Simulation summary

Compound & Space group & System & Theory & Remark & Result & experiment \\
\hline
Pb5 S4 Se2 Sn1 & Cmmm & - & MACE-MPA-0 (machine-learned potential) & - & formation energy from the elements -0.53 eV/atom & - \\
(0 1 0)-oriented Nb1 O5 V1 surface & Cm & 7.5 Å thick & PBE & - & valence band maximum below the vacuum level 7.02 eV & - \\
KH & Fm-3m & (110) surface, 11.9 Å film & LDA (VWN) & - & calculated band gap 2.45 eV & - \\
cesium strontium chloride (CsSrCl3) & Cmcm & (1 1 0) facet, 12.4 Å thick & PBE+D3 & - & calculated band gap 4.98 eV & - \\
Hf3 S3 Se1 Te2 & P31m & - & PBE & - & calculated band gap 0.00 eV & - \\
Se3 Te1 W2 & Pmc21 & - & PBE+D3(BJ) & doubtful & me* 0.44 m_0 & - \\
zinc-blende cadmium selenide & F-43m & - & r2SCANh & - & calculated band gap 1.60 eV & band gap 1.7 eV (sphalerite, 300 K, direct) \\
In1 N6 Sc5 & Cmmm & V_Sc⁰ (site 1 of 3), cell size N_atoms = 24 & PBEsol & - & mean outward NN displacement Δr around the defect 0.136 angstrom; largest displacement magnitude among host-lattice atoms 0.175 angstrom & - \\
B20 PtAl & - & Pb_Al, 1 of 16 replaced & revPBE & doubtful: it includes the strain energy of another functional's geometry & substitution energy 3.11 eV & - \\
BC8 carbon & - & Ga_C, 1 of 32 replaced & r2SCAN & doubtful & substitution energy 6.34 eV & - \\
C5 W6 & C2/m & - & PBE & - & density of states N(E) averaged over approximately EF ± 0.4 eV 0.339 states/eV per atom & - \\
Hf1 N8 Zr7 & C2/m & Pb_Zr (site 2 of 4), 1 of 14 replaced & PBE & - & substitution energy 6.74 eV & - \\
Fe9CoPt2 & P2/m & neutral Pt-on-Fe antisite (site 3 of 6), 24-atom cell & r2SCAN & - & largest displacement magnitude among host-lattice atoms 0.075 angstrom & - \\
SnSb2Te4 & - & P substituting for Te (6-fold site) in a sheet, 25% P & PW91 & - & calculated largest Eg near the Fermi energy 0.480 eV; calculated E_LUMO − E_HOMO 0.000 eV & - \\
monoclinic indium monoselenide & - & freestanding sheet, layer count 3 & r2SCAN+rVV10 & - & CBM depth below vacuum 4.06 eV & InSe (layered, R3m): electron affinity 4.45 eV (few layers) \\
MgZnAl4O8 & F-43m & - & LDA & - & B0 210 GPa & - \\
As2 Ga3 In1 Sb2 & P3m1 & Mg_Ga (site 3 of 3), (0001)-oriented, in-plane biaxial strain of +1.6%, 1 of 12 sites doped & MACE-MPA-0+D3(BJ) (machine-learned potential) & - & substitution energy -0.44 eV & - \\
Al3 As2 In5 Sb6 & Pm & - & PBEsol & - & B0 47 GPa & - \\
sulvanite-type copper tantalum sulfide & - & - & LDA & doubtful: it includes the strain energy of another functional's geometry & formation energy from the elements -0.65 eV/atom & - \\
(1 0 0)-oriented Ge1 Pt2 Si1 surface & Pmn21 & 5.5 Å thick & PBE & doubtful: it includes the strain energy of another functional's geometry & surface energy 1.34 J m⁻² & - \\
BiSbTe3 & R3m & sheet, 1 layer & r2SCAN+rVV10 & doubtful & valence band maximum below the vacuum level 5.29 eV & - \\
Y2Sc3N5 & C2/m & (100) surface, 14.2 Å film & PBEsol & - & avg. NN distance rNN 2.182 angstrom; geometric slab thickness excluding atomic radii 12.92 angstrom; separation of the closest pair of atoms 1.988 angstrom & - \\
(10-10)-oriented wurtzite gallium nitride surface & P63mc & 11.0 Å thick & PBEsol & - & CBM depth below vacuum 4.12 eV & electron affinity 4.06 eV ((10-10) face, scanning tunnelling spectroscopy in vacuum) \\
WMoS2Se2 & P-6m2 & Sb substituting for Se, 1 in 8 & r2SCAN+D3(BJ) & - & substitution energy 2.38 eV & - \\
Al1 In1 S3 & Cm & freestanding sheet, layer count 2 & PBEsol+D3(BJ) & doubtful & CBM depth below vacuum 5.38 eV & - \\
ScAlN2 & P3m1 & (11-20) surface, 6.7 Å film & HSE06 & - & valence band maximum below the vacuum level 5.07 eV & - \\
Pt3 Se5 Te1 & P31m & Ag_Pt, 1 of 9 replaced & PBE & - & density of states N(E) averaged over approximately EF ± 0.4 eV 0.328 states/eV per atom & - \\
ilmenite-type LiNbO3 & R-3 & neutral Nb-on-Li antisite, 40-atom cell & PBE & - & net spin magnetisation per cell 2 μB & - \\
(11-20)-oriented O3-sodium cobalt oxide surface & - & 7.3 Å thick & PET-OMAD-S (machine-learned potential) & - & surface energy 1.79 J m⁻² & - \\
sodium tantalate (NaTaO3) & R3c & - & HSE06@PBE & - & calculated band gap 4.59 eV & NaTaO3 (orthorhombic, Pnma): band gap 4.1 eV (direct) \\
Cd1 Mg1 Se2 & R3m & - & PBE & - & formation energy from the elements -0.94 eV/atom & - \\
Pd1 Si4 Ti1 Zr2 & Pm & Ga_Si (site 2 of 4), dopant: Ga, 12.5% & PBEsol & - & density of states N(E) averaged over approximately EF ± 0.4 eV 0.557 states/eV per atom & - \\